Computed values

Ba8PbGeP2 (P4/mmm), superlattice with 2/2 periodicity | PET-OMat-S (machine-learned potential) | volume per atom: 43 Å³ per atom
AlB2-type LuB2 (P6/mmm) | HSE06 | volume per atom: 11 Å³ per atom [lab value: volume = 11.26 Å³/atom (diffraction)]